| formula | space group | system | theory | remark | work function [eV] | experimental value |
|---|---|---|---|---|---|---|
| Ca2N2Zn (100) surface | #139 | film thickness 8.9 Å | PBEsol | - | 3.34 | - |
| TiW4 (001) surface | #12 | film thickness 8.2 Å | PBEsol | - | 4.18 | - |
| PdSe2 | Pa-3 | (100) surface, 9.3 Å film | PBEsol | - | 4.82 | PdSe2 (puckered pentagonal layered, Pbca): work function = 4.88 eV (film, 20 layers, Kelvin probe force microscopy) |
| La2BiO2 | I4/mmm | (101) surface, 3.9 Å film | PBE | - | 2.78 | - |
| PtCuGaAs | P3m1 | (11-20) surface, 5.7 Å film | PBE | - | 4.67 | - |
| Au3La | - | (0001)-oriented film, ~7 Å thick | revPBE | - | 3.51 | - |
| copper disulfide (CuS2) | #58 | (100) surface plane, film thickness 9.4 Å | PBE | - | 5.18 | - |
| lithium vanadium oxyfluoride (Li2VO2F) | - | (100)-oriented film, approximately 9 Å thick, indexed in the ordered unit cell, with Ni on the outermost V sites | r2SCAN | doubtful | 3.63 | - |
| As2CuGd (100) surface | #129 | film thickness 7.9 Å | PBE | - | 3.92 | - |
| CrNaSe2 (11-20) surface | #166 | film thickness 3.7 Å | PBEsol | - | 4.01 | - |
| tin (Sn) | - | (100)-oriented film, t ≈ 12 Å, outermost Sn atoms replaced with Sb | PBEsol | - | 4.35 | - |
| Si6Ti2W | - | (100)-oriented film, film thickness ca. 8 Å, Miller indices {001} in the underlying tetragonal lattice, Ge substitution at the outermost Si positions | PBEsol | - | 4.77 | - |